First-principles data

* CaF2 (space group Fm-3m): rev-vdW-DF2 a 5.456 Å; vs observed: a = 5.45 Å
* bismuthinite (Bi2S3) (space group Pnma): vdW-DF3-opt2 a 11.253 Å, b 4.000 Å, lattice parameter c 11.042 Å; vs observed: a = 11.322 Å (powder X-ray diffraction, on the paper's own axes)
* alpha-trilithium nitride: r2SCAN+D3 a 3.574 Å, lattice parameter c 3.816 Å; vs observed: a = 3.658, c = 3.882 Å (hexagonal)
* half-Heusler HfPdSn (space group F-43m): HSE06+D3 a 6.234 Å; vs observed: a = 6.299 Å (diffraction)
* spinel mercury thiochromite: PBE+U a 10.410 Å; vs observed: a = 10.206 Å (spinel)
* Td-tungsten(IV) telluride: DFT-HSE06 a 3.461 Å, b 6.289 Å, lattice parameter c 15.799 Å; vs observed: a = 3.496, b = 6.282, c = 14.073 Å (orthorhombic Td, earlier experimental lattice parameter, on the paper's own axes)
* monoclinic Cs2SnP2Se6 (space group P2_1/c, No. 14): vdW-DF3-opt2 a 10.117 Å, b 12.978 Å, lattice parameter c 10.847 Å, lattice parameter β 93.99 °
* bütschliite K2Ca(CO3)2: DFT-r2SCAN a 5.380 Å, lattice parameter c 17.982 Å; vs observed: a = 5.38, c = 18.12 Å (X-ray diffraction)
* EuVO4 (space group I41/amd): vdW-DF2 a 7.423 Å, lattice parameter c 6.563 Å; vs observed: a = 7.19, c = 6.33 Å (ZrSiO4 type)
* cyanospinel potassium cadmium cyanide: AM05 a 12.992 Å; vs observed: a = 12.87 Å (H1_1 (spinel type), diffraction)
* cubic ZrB12 (zirconium dodecaboride) (space group Fm-3m, No. 225): MS2 a 7.371 Å; vs observed: a = 7.408 Å (cubic)
* tetragonal bismuthyl bromide: DFT-HSE06 a 3.905 Å, lattice parameter c 9.183 Å; vs observed: a = 3.928, c = 8.116 Å (tetragonal)
* tetragonal K3NaSn3Se8 (space group P4/nbm, No. 125): DFT (LDA) a 7.885 Å, lattice parameter c 13.492 Å
* tetragonal Fe2As (diiron arsenide) (space group P4/nmm, No. 129): RPBE a 3.787 Å, lattice parameter c 5.752 Å; vs observed: a = 3.634, c = 5.985 Å (Cu2Sb type)
* post-perovskite CaPtO3: LAK a 3.167 Å, b 10.008 Å, lattice parameter c 7.409 Å; vs observed: a = 3.126, b = 9.92, c = 7.351 Å (diffraction, on the paper's own axes)
* tetragonal NdB4 (neodymium tetraboride) (space group P4/mbm, No. 127): HSEsol a 7.182 Å, lattice parameter c 4.085 Å; vs observed: a = 7.225, c = 4.103 Å (UB4 type)